formula & symmetry & case & functional & remark & result & expt. \\
\hline
Au-Ag-Sn compound Au$_2$AgSn & P-6m2 & (11-20) face, 6.3 Å film & rev-vdW-DF2 & - & D(E) averaged from about 0.2 eV below to about 0.2 eV above E$_F$ 0.387 states/eV per atom & - \\
(010)-oriented Nb$_3$CN$_2$ surface & Amm2 & 13.7 Å film & DFT-PBEsol & - & D(E) averaged from about 0.2 eV below to about 0.2 eV above E$_F$ 0.495 states/eV per atom & - \\
Al-Ni compound Al$_3$Ni$_2$ & R-3m & (10-11) face, 9.5 Å film & AM05 & - & D(E) averaged from about 0.2 eV below to about 0.2 eV above E$_F$ 0.593 states/eV per atom & - \\
BaNi2AsP & I4mm & (100) surface, 5.9 Å film & DFT-PBEsol & - & D(E) averaged from about 0.2 eV below to about 0.2 eV above E$_F$ 0.642 states/eV per atom & - \\
ordered Zr$_{0.5}$Ti$_{0.5}$Si & Pmn2$_1$ & - & r²SCAN+SOC & - & D(E) averaged from about 0.2 eV below to about 0.2 eV above E$_F$ 0.256 states/eV per atom & - \\
(0001)-oriented hcp ruthenium surface & - & 12.9 Å film & DFT-PBE & - & D(E) averaged from about 0.2 eV below to about 0.2 eV above E$_F$ 1.038 states/eV per atom & - \\
LaCuCoGe2 & I-4m2 & (100) surface, 6.2 Å film & DFT-PBEsol & - & D(E) averaged from about 0.2 eV below to about 0.2 eV above E$_F$ 0.709 states/eV per atom & - \\
strontium nickel arsenide (SrNi$_2$As$_2$) & I4/mmm & (100) face, 6.2 Å film & DFT-PBE & - & D(E) averaged from about 0.2 eV below to about 0.2 eV above E$_F$ 0.791 states/eV per atom & - \\
barium disilicide & - & (11-20)-oriented film, about 10 Å thick, with Y for the outermost Ba & DFT-PBE & - & D(E) averaged from about 0.2 eV below to about 0.2 eV above E$_F$ 0.442 states/eV per atom & - \\
aluminum tantalum telluride (AlTaTe$_4$) & P2/m & isolated sheet, 2 layers & DFT (LDA) & doubtful: the k-mesh, or the interpolation on it, may be too coarse & D(E) averaged from about 0.2 eV below to about 0.2 eV above E$_F$ 0.279 states/eV per atom & - \\
(110)-oriented iron surface & Fm-3m & 10.8 Å film & PW91 & doubtful & D(E) averaged from about 0.2 eV below to about 0.2 eV above E$_F$ 1.920 states/eV per atom & - \\
(10-10)-oriented hcp lutetium surface & - & 15.2 Å film & DFT-PBE & - & D(E) averaged from about 0.2 eV below to about 0.2 eV above E$_F$ 1.716 states/eV per atom & - \\
Bi2Te3-type indium(III) telluride & - & isolated sheet, 3 layers & PBE+D3(BJ) & - & D(E) averaged from about 0.2 eV below to about 0.2 eV above E$_F$ 0.322 states/eV per atom & - \\
MgAg2La & - & (110) film, about 10 Å thick (on the ordered crystal's own axes), with Y for the outermost La & RPBE & - & D(E) averaged from about 0.2 eV below to about 0.2 eV above E$_F$ 0.747 states/eV per atom & - \\
ordered Hf$_{0.5}$Zr$_{0.5}$N & P-6m2 & - & DFT-PBE & - & D(E) averaged from about 0.2 eV below to about 0.2 eV above E$_F$ 0.267 states/eV per atom & - \\
HfZr2CN2 & Immm & (001) surface, 9.8 Å film & DFT (r2SCAN) & - & D(E) averaged from about 0.2 eV below to about 0.2 eV above E$_F$ 0.366 states/eV per atom & - \\
ordered In$_{0.5}$Ga$_{0.5}$Te & R-3m & - & DFT-PBEsol & - & D(E) averaged from about 0.2 eV below to about 0.2 eV above E$_F$ 0.418 states/eV per atom; Fermi-surface average of v$_F$ 9.346 10⁵ m/s & - \\
strontium nickel germanide (SrNi$_2$Ge$_2$) & I4/mmm & (100) face, 6.2 Å film & DFT-PBE & - & D(E) averaged from about 0.2 eV below to about 0.2 eV above E$_F$ 0.547 states/eV per atom & - \\
MnHgSSe & P3m1 & - & DFT-PBEsol & doubtful & D(E) averaged from about 0.2 eV below to about 0.2 eV above E$_F$ 0.074 states/eV per atom; DOS spin polarization near E$_F$ 24.21 % & - \\
Ti-Ru-Ni-Al compound TiRuNiAl & P4mm & (110) face, 4.3 Å film & DFT (LDA) & - & D(E) averaged from about 0.2 eV below to about 0.2 eV above E$_F$ 0.755 states/eV per atom & - \\
Ru-Cu-Al compound RuCuAl$_4$ & R-3m & - & DFT-PBE & - & D(E) averaged from about 0.2 eV below to about 0.2 eV above E$_F$ 0.374 states/eV per atom & - \\
WMo2 & Fmmm & (100) surface, 6.3 Å film & DFT-PBE & - & D(E) averaged from about 0.2 eV below to about 0.2 eV above E$_F$ 1.222 states/eV per atom & - \\
(100)-oriented lithium iron arsenide surface & P4/nmm & 7.6 Å film & revPBE & - & D(E) averaged from about 0.2 eV below to about 0.2 eV above E$_F$ 0.660 states/eV per atom; DOS spin polarization near E$_F$ -26.55 %; maximum atom-resolved spin moment 2.260 Bohr magnetons & - \\
Pd & Fd-3m & - & DFT-PBEsol & - & D(E) averaged from about 0.2 eV below to about 0.2 eV above E$_F$ 1.634 states/eV per atom & - \\
Mn2ZnAl & P4/mmm & - & DFT (LDA) & - & D(E) averaged from about 0.2 eV below to about 0.2 eV above E$_F$ 0.715 states/eV per atom; Fermi-surface average of v$_F$ 3.579 10⁵ m/s; DOS spin polarization near E$_F$ -43.68 %; maximum atom-resolved spin moment 2.515 Bohr magnetons & - \\
(001)-oriented Nb$_5$Se$_2$S$_2$ surface & C2/m & 6.9 Å film & WC & - & D(E) averaged from about 0.2 eV below to about 0.2 eV above E$_F$ 0.676 states/eV per atom & - \\
L12 Fe$_3$Ge & - & - & DFT-PBEsol & - & D(E) averaged from about 0.2 eV below to about 0.2 eV above E$_F$ 0.750 states/eV per atom; Fermi-surface average of v$_F$ 2.438 10⁵ m/s; DOS spin polarization near E$_F$ -62.51 %; maximum atom-resolved spin moment 2.100 Bohr magnetons & ordered moment = 2.2 μB (for Fe, magnetization and Mossbauer spectroscopy) \\
Sn2Si3C2Ge3 & R3m & - & vdW-DF-C09 & - & D(E) averaged from about 0.2 eV below to about 0.2 eV above E$_F$ 0.185 states/eV per atom & - \\
AgSb2AlSe5 & P3m1 & sheet, 1 layer & rev-vdW-DF2 & - & D(E) averaged from about 0.2 eV below to about 0.2 eV above E$_F$ 0.231 states/eV per atom & - \\
(010)-oriented CoNiGeSi surface & Pmn2$_1$ & 5.3 Å film & DFT-PBEsol & - & D(E) averaged from about 0.2 eV below to about 0.2 eV above E$_F$ 1.060 states/eV per atom & - \\
(001)-oriented B11 TiCu surface & - & 11.7 Å film & DFT (r2SCAN) & - & D(E) averaged from about 0.2 eV below to about 0.2 eV above E$_F$ 1.045 states/eV per atom & - \\
ScAu2 & I4/mmm & (100) surface, 7.0 Å film & DFT-PBE & - & D(E) averaged from about 0.2 eV below to about 0.2 eV above E$_F$ 0.502 states/eV per atom & - \\